DFT results

C18H12F4 in P-1, +1% uniaxial strain along [010] by HSE06+D3 => unit-cell edge length a 6.671 Å, b 7.370 Å, c 7.523 Å, ρ_calc 1.461 g/cm^3, avg. NN distance rNN 1.165 Å, shortest C–neighbor distance in the first coordination shell 1.079 Å; vs measured: C18H12F4 (P-1): a = 6.752, b = 7.414, c = 7.515 Å (single crystal, 183 K, single-crystal X-ray diffraction, on the paper's own axes)
wolframite-type MgO₄W, -0.5% uniaxial deformation along [010] by HSE => maximum first-shell bond length around tungsten 2.122 Å, average strain perpendicular to the loading direction 0.144 %
Cl₅HSi₂ in P2₁/c, no. 14, at 1 gigapascals by HSE06+D3(BJ) => CBM effective mass 1.94 mₑ
C₄MoV₃ in P4/mmm, no. 123 by GFN1-xTB (tight binding) => elastic tensor component C44 87.84 GPa, Hill-averaged Poisson ratio 0.286, vL (polycrystal) 7.537 km s⁻¹, isotropic aggregate VS 4.128 km s⁻¹, elastic-constant Debye temperature TD 659.6 K
Pb₃Se₂SnTe₂ in P4/mmm, no. 123, -1.5% uniaxial deformation along [110] by GFN1-xTB (tight binding) => ΔE vs. the undeformed cell 6.271 meV/atom, uniaxial normal stress (compression negative) -4.934 GPa
AlCu₂Ni₂Ti₃ in Pmm2, no. 25 by PET-OMat-S (machine-learned potential) => arithmetic mean of the Voigt and Reuss shear moduli 57.52 GPa, Young's modulus (Voigt–Reuss–Hill average) 151.3 GPa, Hill-averaged Poisson ratio 0.315, vL (polycrystal) 5.816 km s⁻¹, isotropic aggregate VS 3.022 km s⁻¹, elastic-constant Debye temperature TD 421.0 K
O₄₉W₁₈ in P2/m, no. 10, under biaxial strain of -0.75% in the (001) plane by HSE => cell volume per atom 13 Å^3/atom; vs measured: unstrained O49W18 (P2/m): volume = 13.13 Å³/atom (diffraction)
MgN₂Si in Cm, no. 8, at the lattice parameters of MgGeN₂ by vdW-DF-cx => theoretical minimum vertical band gap 2.219 eV; vs measured: MgN2Si (Pna21): smallest direct gap = 6.35 eV (film, optical transmittance)
CdHg3Mg4S2Se6 in Cm, -1% uniaxial strain along [010] by HSE => unit-cell edge length a 28.57 Å, b 4.211 Å, c 7.397 Å, ρ_calc 5.214 g/cm^3, avg. NN distance rNN 2.561 Å, shortest S–neighbor distance in the first coordination shell 2.452 Å
Cu3AgCd2Si2Se4Te4 in C2, on the lattice of Cu3AgCd2Si2S4Te4 by HSE => theoretical minimum vertical band gap 1.255 eV
SeSn₂Te in P4/mmm, no. 123 by GGA-PBEsol => cell volume per atom 29 Å^3/atom
Fe₇Ti₆ in R3̄m, no. 166 by r2SCAN-L (remark: doubtful: it includes the strain energy of another functional's geometry) => enthalpy of formation -0.2 eV per atom
Ba₃O₄Sn in Pmm2, no. 25 by revM06 => theoretical band-gap energy 3.3 eV
RbYbS2 in P63/mmc by SCAN+rVV10 => CBM effective mass 0.51 mₑ
TiSn3O8 in Immm, +1% biaxial strain in the (001) plane by rigid-ion Morse (force field) => cell volume per atom 12 Å^3/atom
Al₃Nb₄ in I4/mmm, no. 139, under biaxial strain of -3% in the (001) plane by PET-OMat-S (machine-learned potential) => cell volume per atom 17 Å^3/atom